DFT (r2SCAN) run on Ba2ScCoO5 (space group Imma) finished: net magnetization = 0.00 μ_B/atom
SevenNet-l3i5 (machine-learned potential) run on HfZr2SiO8 (space group P2/m) finished: mean atomic volume = 11.8 Å³/atom
DFT (PBEsol) run on hexagonal lanthanum oxysulphide finished: m_e* = 0.93 m_0
SevenNet-l3i5 (machine-learned potential) run on Hf2GeSiO8 (space group Imm2) finished: mean atomic volume = 10.8 Å³/atom
DFT (PBEsol) run on FeNi (space group R-3m) finished: formation energy from the elements = 0.01 eV per atom
PET-OMat-S+D3(BJ) (machine-learned potential) run on W5S6Se4 (space group Cm) (remark: without LO-TO splitting) finished: ω_max(Γ) = 415 cm^-1
DFT (r2SCAN) run on Mn2PbO4 (space group Ama2) finished: net magnetization = 1.14 μ_B/atom
DFT (PBEsol) run on FeCo (space group Pm-3m), on the lattice of BeCo finished: net magnetization = 1.81 μ_B/atom; vs experiment: unstrained FeCo (phase not stated): saturation moment per atom = 2.4 μB (293 K)
DFT (r2SCAN) run on La4Y2O9 (space group C2/m), +1.6% biaxial strain in the (001) plane finished: calculated bandgap = 4.33 eV
DFT (PBEsol) run on delafossite PdCoO2 (space group R-3m), -1.5% uniaxial strain along [11-20], other dimensions held finished: average electron speed at the Fermi level = 5.029 10⁵ m/s, elastic strain energy = 2.710 meV per atom, uniaxial stress (+ tensile, − compressive) = -5.373 GPa
SevenNet-l3i5 (machine-learned potential) run on Al2CTe (space group R3m) finished: mean atomic volume = 18.5 Å³/atom
PET-OMat-S (machine-learned potential) run on t-zirconium oxide, -1.5% biaxial strain in the (110) plane finished: mean atomic volume = 11.3 Å³/atom; vs experiment: unstrained ZrO2 (P42/nmc): volume = 11.16 Å³/atom (diffraction)
DFT (PBE) run on SiC (space group P63/mmc) (remark: doubtful: it includes the strain energy of another functional's geometry) finished: E − E(P63mc, form 1) = 833.6 meV per atom
BLYP run on WMoO6 (space group P4mm), +0.8% uniaxial strain along [100] finished: elastic strain energy = 0.605 meV per atom, uniaxial stress (+ tensile, − compressive) = 1.658 GPa
DFT (PBE) run on Li4I3Cl (space group Pm-3m) finished: formation energy from the elements = -1.40 eV per atom
Stillinger-Weber (force field) run on Zn4S3Se (space group P3m1), +1% uniaxial strain along [0001] finished: elastic strain energy = 0.546 meV per atom, uniaxial stress (+ tensile, − compressive) = 0.844 GPa
DFT (PBE) run on PrYAl4 (space group F-43m), -1% biaxial strain in the (001) plane finished: mean atomic volume = 20.6 Å³/atom
DFT (PBEsol) run on InGaAl2Sb4 (space group P3m1), -2% biaxial strain in the (0001) plane (remark: doubtful: the gap is so narrow that the bands may be crossed or inverted) finished: calculated E_g^dir = 0.081 eV
DFT (PBE) run on Ta2WNbP4 (space group P3m1) (remark: doubtful: it includes the strain energy of another functional's geometry) finished: formation energy from the elements = -0.84 eV per atom
DFT (PBEsol) run on Pb5C3Ge2 (space group P3m1), at 4.5 GPa finished: density of states within about 0.2 eV of the Fermi energy = 0.270 states/eV per atom
DFT (PBEsol) run on MgCdSSe (space group R3m), +1.2% uniaxial strain along [0001] finished: mean atomic volume = 25.5 Å³/atom
optB88-vdW run on ScPbAsI2 (space group P-6m2) finished: m_e* = 1.03 m_0
DFT (PBE) run on EuAl2Si2 (space group P-3m1), +1.5% uniaxial strain along [0001] finished: lattice constant a = 4.181 Å, cell parameter along the c axis = 7.107 Å, ρ_calc = 4.046 g/cm3, mean distance to the closest neighbouring atom = 2.629 Å, shortest Al–X distance (X in the first shell) = 2.519 Å, longest Al–neighbour distance in the first coordination sphere = 2.600 Å; vs experiment: unstrained EuAl2Si2 (P-3m1): a = 4.181, c = 7.259 Å (powder, X-ray diffraction)
PET-OMat-S (machine-learned potential) run on PtGa4 (space group Fmmm) (remark: doubtful: it relaxed to a cell whose proportions differ from the given one's by over 8%) finished: Voigt–Reuss–Hill shear modulus = 4.45 GPa, Young's modulus (Voigt–Reuss–Hill average) = 13.09 GPa, frequency of the highest optical mode at Γ in the computed cell = 221.9 cm^-1, VRH Poisson's ratio = 0.469, polycrystalline longitudinal elastic wave velocity v_l = 3.067 km s⁻¹, polycrystalline shear wave velocity = 0.744 km s⁻¹